DFT results

compound  space group  case  expt.  functional  remark  valence band maximum below the vacuum level [eV]
phenacite-type Ge$_3$N$_4$  -  (0001) slab, 4.7 Å film  -  DFT-HSE06  -  6.82
monoclinic SnHgSe$_2$  Cm, #8  two-dimensional (2D) nanosheet, 1 layer  -  PBE+D3  doubtful  5.53
monoclinic Ga$_5$P$_4$As  Cm, #8  (010) slab, 7.9 Å film  -  rev-vdW-DF2  -  5.32
rhombohedral MoS$_2$  -  two-dimensional (2D) nanosheet, 2 layers  MoS2 (2H monolayer, P63/mmc): ionisation energy 6.02 eV (monolayer, UPS)  HSE06@PBE  doubtful  5.53